According to TM, ScInGaN3 [P3m1] (+0.75% uniaxial strain along [0001]) has a theoretical Eg^dir of 1.656 eV.
According to PBEsol+D3(BJ), KCd2InSe4 [I-42m] (+3% biaxial strain in the (001) plane) has a theoretical Eg^dir of 0.265 eV.
According to DD-RSH-CAM, GeF3 [Fm-3m] has a theoretical Eg^dir of 8.391 eV.
At the MS0 level, ordered CaSi0.5Ge0.5O3 [Fm-3m] shows a theoretical Eg^dir of 2.653 eV.
At the PBEsol level, Cs2SiP2 [Ibam] shows a theoretical Eg^dir of 1.589 eV.
According to r²SCAN+D3(BJ), H3S2 [P1] has a theoretical Eg^dir of 4.146 eV.
According to HISS, CH4 [C2/c] (at 4 GPa) has a theoretical Eg^dir of 10.59 eV.
As measured, CdSe (P63mc) has a band gap of 1.75 eV (wurtzite, 298 K). According to HSE06, wurtzite CdSe [P63mc] has a theoretical Eg^dir of 1.573 eV.
Experiment gives unstrained Cu2GeS3 (Cc) a band gap of 1.59 eV (exciton photoluminescence). According to HSE06, monoclinic Cu2GeS3 (+1.6% uniaxial strain along [001]) has a theoretical Eg^dir of 1.174 eV.
At the HISS level, ordered In0.4Ga0.4Al0.2As [I-4m2] shows a theoretical Eg^dir of 1.565 eV and a directionally averaged hole effective mass (harmonic mean) of 0.170 m0.
According to evGW0@PBEsol, Mg2SeTe [I-42d] (+1.5% biaxial strain in the (100) plane, other dimensions held) has a theoretical Eg^dir of 3.490 eV.
According to r²SCAN0, ordered Cd0.375Hg0.25Zn0.375S [P3m1] (-2% biaxial strain in the (0001) plane) has a theoretical Eg^dir of 2.466 eV.
As measured, unstrained NaNbO3 (Pbcm) has a smallest direct gap of 4.45 eV (295 K, spectroscopic ellipsometry). According to GLLB-SC, ilmenite-type NaNbO3 (-2% biaxial strain in the (0001) plane) has a theoretical Eg^dir of 6.878 eV.
According to WC, Pb4CdS3Se2 [I4mm] (+2.25% biaxial strain in the (110) plane) has a theoretical Eg^dir of 0.616 eV.
According to HSE06+D3, ordered AlSBr0.5I0.5 [Pmm2] has a theoretical Eg^dir of 2.683 eV.
According to M06, Cd2ZrO4 [Pbam] (on the lattice of Ca2ZrO4) has a theoretical Eg^dir of 3.479 eV.